Computed values

Ni3Cs2S4 (Fmmm) / HSE / length of lattice vector a 5.935 Å / cell parameter along the b axis 10.06 Å / c-axis lattice parameter 15.18 Å; vs measured: a = 5.934 Å (on the paper's own axes)
NiHfSi (R-3m) / r²SCAN / length of lattice vector a 4.079 Å / c-axis lattice parameter 40.47 Å
As2Se3 (C2/m), Nb_As (3-fold site), site fraction 1/12 / r²SCAN+rVV10 / length of lattice vector a 13.55 Å / cell parameter along the b axis 3.799 Å / c-axis lattice parameter 9.626 Å / mean distance between the dopant and its 3 nearest neighbours 2.483 Å / relative change in mean atomic volume 2.053 %
tetragonal BaO2 (I4/mmm), Sc substituting for Ba, 12.5% Sc / HSE / length of lattice vector a 3.763 Å / c-axis lattice parameter 6.921 Å / mean distance between the dopant and its 10 nearest neighbours 2.543 Å / relative change in mean atomic volume -1.331 %
Pt3AuSb8 (R-3), Si substituting for Sb (next to 1 Au, 2 Pt and 1 Sb), 1 in 16 / r²SCAN / length of lattice vector a 9.215 Å / c-axis lattice parameter 11.27 Å / mean distance between the dopant and its 4 nearest neighbours 2.578 Å / relative change in mean atomic volume -2.032 %
Ti2InN (P63/mmc), Br substituting for N, 1 in 8 / r²SCAN / length of lattice vector a 3.136 Å / c-axis lattice parameter 14.12 Å / mean distance between the dopant and its 6 nearest neighbours 2.419 Å / relative change in mean atomic volume 4.777 %
SnGeTe2 (Cm) / r²SCAN / length of lattice vector a 7.912 Å / cell parameter along the b axis 4.331 Å / c-axis lattice parameter 28.53 Å
SnCrO4 (I-4m2) / GGA-PBEsol / length of lattice vector a 3.783 Å / c-axis lattice parameter 10.15 Å
Mg2Ge3O8 (C2/m) / HSE / length of lattice vector a 9.907 Å / cell parameter along the b axis 5.686 Å / c-axis lattice parameter 4.880 Å / mass density 4.887 g/cm³ / nearest-neighbor distance averaged over all atoms 1.887 Å / cell angle beta (conventional cell) 102.8 °
Zr2HfS3Se3, As_S in a sheet, site fraction 1/12 / r²SCAN / length of lattice vector a 6.456 Å / thickness between the outermost atoms 3.247 Å / mean distance between the dopant and its 3 nearest neighbours 2.638 Å / per-atom area change ΔA/A0 -0.525 %
Ga3InAs2Sb2 (Cmm2) / r²SCAN / length of lattice vector a 8.489 Å / cell parameter along the b axis 8.518 Å / c-axis lattice parameter 6.018 Å
CoPdGe (P-62m) / r²SCAN (remark: not the ground state; doubtful: the cell's symmetry or starting geometry may have kept it from a lower structure) / length of lattice vector a 6.894 Å / c-axis lattice parameter 3.013 Å
Mg2SiO4 (Cmc2_1), Cr_Mg (4-fold site), site fraction 1/12 / HSE / length of lattice vector a 2.763 Å / cell parameter along the b axis 9.401 Å / c-axis lattice parameter 9.403 Å / mean distance between the dopant and its 4 nearest neighbours 2.020 Å / relative change in mean atomic volume 0.917 %
Al3ZnSc2 (Pmm2) / r²SCAN / length of lattice vector a 3.195 Å / cell parameter along the b axis 4.418 Å / c-axis lattice parameter 7.626 Å
ZnNi5Sc4 (P4/mmm) / r²SCAN / length of lattice vector a 3.123 Å / c-axis lattice parameter 15.15 Å
SbAt3 (R-3) / rVV10 / length of lattice vector a 7.671 Å / c-axis lattice parameter 20.82 Å / mass density 7.061 g/cm³ / nearest-neighbor distance averaged over all atoms 3.152 Å / mean spacing of neighbouring layers 6.939 Å
ZnRhHf2, (110) surface slab, film thickness ~9 Å / GGA-PBEsol / length of lattice vector a 4.641 Å / cell parameter along the b axis 6.361 Å / nearest-neighbor distance averaged over all atoms 2.724 Å / thickness between the outermost atoms 7.250 Å
W2V (I4/mmm), Sn_V, site fraction 1/9 / r²SCAN / length of lattice vector a 3.128 Å / c-axis lattice parameter 9.345 Å / mean distance between the dopant and its 8 nearest neighbours 2.767 Å / relative change in mean atomic volume 2.155 %
InRh2Np2 (P4/mbm) / GGA-PBEsol / length of lattice vector a 7.468 Å / c-axis lattice parameter 3.562 Å / mass density 13.28 g/cm³ / nearest-neighbor distance averaged over all atoms 2.774 Å / shortest interatomic contact 2.750 Å
AlSr (Cmcm) / r²SCAN / length of lattice vector a 10.02 Å / cell parameter along the b axis 8.132 Å / c-axis lattice parameter 5.860 Å
Mg2LaPt2 (P2/m), Sn substituting for Mg, 1 in 12 / r²SCAN / length of lattice vector a 4.239 Å / cell parameter along the b axis 4.295 Å / c-axis lattice parameter 5.873 Å / mean distance between the dopant and its 8 nearest neighbours 2.879 Å / relative change in mean atomic volume 0.603 %
Cd6S5Se (P1), Te substituting for S (site 5 of 5), 1 in 10 / r²SCAN / length of lattice vector a 4.233 Å / cell parameter along the b axis 6.891 Å / c-axis lattice parameter 11.21 Å / mean distance between the dopant and its 4 nearest neighbours 2.778 Å / relative change in mean atomic volume 2.793 %
InSb2O4Br (P4/mmm), I_Br, site fraction 1/4 / r²SCAN / length of lattice vector a 3.743 Å / c-axis lattice parameter 9.215 Å / mean distance between the dopant and its 20 nearest neighbours 3.633 Å / relative change in mean atomic volume 1.864 %
Ga2In2SSe3 (P3m1) / r²SCAN+D3(BJ) / length of lattice vector a 3.845 Å / c-axis lattice parameter 16.39 Å